Computed values

Fe$_2$Co$_4$InSi [R-3m, No. 166] | GGA-PBE | magnetic moment 1.3 μB per atom
SnGeSeTe [Pmc2$_1$, No. 26] | LDA | calculated minimum direct band gap 0.558 eV
Zn$_2$SbAsO$_7$ [C2/m, No. 12] | GGA-PBEsol | density ρ 5.207 g/cm³ | average nearest-neighbor distance 1.836 Å | unit-cell edge length a 10.80 Å | unit-cell parameter b 8.796 Å | unit-cell edge length c 6.497 Å | β (conventional cell) 114.8 °
Mn$_3$Fe$_2$Ni [Pmm2, No. 25] | GGA-PBEsol (remark: doubtful) | magnetic moment 0.3 μB per atom
Ba$_4$Ti$_3$O$_{10}$ [Cmce, No. 64], -2.25% [010] uniaxial strain, lateral dimensions fixed | GGA-PBEsol | calculated minimum direct band gap 1.844 eV
FeCo$_6$Pt [P4/mmm, No. 123], biaxially strained by -0.75% in the (110) plane | revPBE | N(E) within ~0.2 eV of E$_F$ 1.143 states/eV per atom | spin polarization near the Fermi level -64.24 % | highest spin magnetic moment among all atomic sites 2.506 μB
wurtzite ZnS [P6$_3$mc, No. 186], biaxially strained by -1.2% in the (11-20) plane | GGA-PBE | calculated minimum direct band gap 2.123 eV; vs experiment: unstrained ZnS (2H, P63mc): band gap 3.91 eV (2 K, gap at Gamma)
K4SbNbO6 [P3] | GGA-PBE | formation energy -1.8 eV/atom
MgSnN$_2$ [P3m1, No. 156], in the unit cell of MgGeN$_2$ | HSE | calculated minimum direct band gap 1.392 eV; vs experiment: unstrained MgSnN2 (alloy, Fm-3m): band gap 2.3 eV
LaY$_2$NbO$_7$ [Cmcm, No. 63] | MACE-MPA-0 (machine-learned potential) | V/N 14 Å³ per atom
Na₂RbBiI₆ [Fm3̄m] | SevenNet-0 (machine-learned potential) | lowest ω$_{opt}$(Γ) (< 0 if imaginary) 15.92 cm-1
PtHg3Se3Te [P4/mmm] | r²SCAN | V/N 23 Å³ per atom